Computed values

When Cs$_2$CaZn$_2$S$_4$ in C2/m, no. 12 is calculated with evGW0@PBEsol, the calculated E$_g$ is 4.0 eV.
We ran MVS on In$_4$BAs$_3$Sb$_2$ in Cm, no. 8 (lattice fixed to that of Ga$_4$BAs$_3$Sb$_2$) and found that its calculated E$_g$ is 0.3 eV.
We ran DFT-HSE06 on BiCs2I6In in Fm-3m and found that its calculated E$_g$ is 0.9 eV.
When CuO in Fm$\bar{3}$m, no. 225 is calculated with DFT (LDA), the calculated E$_g$ is 0.0 eV.
We ran HSE06+D3 on BiAsTe$_3$ in R3m, no. 160 and found that its calculated E$_g$ is 0.7 eV.
When InGe$_2$ in I4/mmm, no. 139 is calculated with DFT-PBEsol, the calculated E$_g$ is 0.0 eV.
When Pb$_3$S$_2$Te in P$\bar{3}$m1, no. 164 (P$\bar{3}$m1-ordered, unlike-pair fraction 33%) is calculated with B1WC, the calculated E$_g$ is 1.1 eV.
When Nb$_3$Ga$_2$ in P4/mbm, no. 127 (lattice fixed to that of Nb$_3$Sn$_2$) is calculated with DFT-r2SCAN, the calculated E$_g$ is 0.0 eV.
We ran DFT-HSE06 on FePS$_4$ in C2/m, no. 12 (lattice fixed to that of FePSe$_4$) and found that its calculated E$_g$ is 1.1 eV.
We ran GW (G0W0@r2SCAN) on BaFeSeO6 in C2 (moments aligned ↑↑↓↓) and found that its calculated E$_g$ is 2.2 eV.
When Ta$_2$Mo$_2$S$_7$Te in P3m1, no. 156 is calculated with vdW-DF-C09, the calculated E$_g$ is 0.0 eV.
When S in P21/c (+1% biaxial strain in the (010) plane) is calculated with HSE06+D3(BJ), the calculated E$_g$ is 3.3 eV. When unstrained S (orthorhombic, Fddd) is measured, the band gap is 2.6 eV.
We ran GW (G0W0@r2SCAN) on RuGa$_2$ in Fddd, no. 70 (-0.5% biaxial strain parallel to (001)) and found that its calculated E$_g$ is 0.9 eV. In the lab, unstrained RuGa2 (Fddd) shows an optical gap of 0.85 eV (298 K).
When InAl$_4$P$_4$As in I$\bar{4}$, no. 82 is calculated with PBEsol+D3(BJ), the calculated E$_g$ is 1.5 eV.
We ran DFT-r2SCAN on SrZrN2 in I-42d and found that its calculated E$_g$ is 2.7 eV.
When Hf$_2$CAs in P6$_3$/mmc, no. 194 (under biaxial strain of +2% in the (0001) plane, other dimensions fixed) is calculated with DFT-HSE06, the calculated E$_g$ is 0.0 eV.
When C$_3$H$_{12}$AlN in R3m, no. 160 is calculated with r2SCAN+D3(BJ), the calculated E$_g$ is 5.9 eV.
When Ni$_3$In$_2$ in Fddd, no. 70 is calculated with DFT-r2SCAN, the calculated E$_g$ is 0.0 eV.
We ran DFT-HSE06 on GeZr3O8 in P-4m2 and found that its calculated E$_g$ is 2.5 eV.
When La5P4Sb in C2/m is calculated with vdW-DF-cx, the calculated E$_g$ is 0.0 eV.
We ran DFT-HSE06 on BaGd$_2$Se$_3$ in C2/m, no. 12 (-0.8% biaxial strain parallel to (100)) and found that its calculated E$_g$ is 0.0 eV.
We ran GW (G0W0@PBE) on CdTiO$_3$ in Pnma, no. 62 (uniaxial [001] strain of +0.8%) and found that its calculated E$_g$ is 3.6 eV. Experimentally, unstrained CdTiO3 (Pnma) has a band gap of 2.8 eV (powder, diffuse reflectance).
We ran DFT (LDA) on TlVF8 in Amm2 and found that its calculated E$_g$ is 1.6 eV.
We ran evGW0@r2SCAN on Mg$_5$OSe$_4$ in Immm, no. 71 and found that its calculated E$_g$ is 3.0 eV.